First-principles data

crystal; symmetry; system; functional; remark; result; experimental value
silver iridium sulfide (AgIrS2); #164; -; DFT (LDA); doubtful: it relaxed to a cell whose proportions differ from the given one's by over 8%; "c13 103.5 GPa; c33 169.1 GPa; c44 2.12 GPa; Hill-averaged Poisson ratio 0.442"; -
Sc2Se2Te; #160; -; optPBE-vdW; -; B_0 29 GPa; -
niobium aluminum nitride (Nb4AlN3); #194; -; DFT (r2SCAN); -; "crystal density 7.333 g/cm³; mean nearest-neighbour (NN) spacing 2.265 Å; unit-cell parameter a 3.074 Å; c 24.38 Å; average Nb-site bond length (first coordination sphere) 2.193 Å"; -
BiTe; Fm-3m; -1.5% biaxial strain in the (001) plane; OFR2; -; volume 31.9 A^3/atom; unstrained BiTe (Fm-3m): volume 33.85 Å³/atom (diffraction)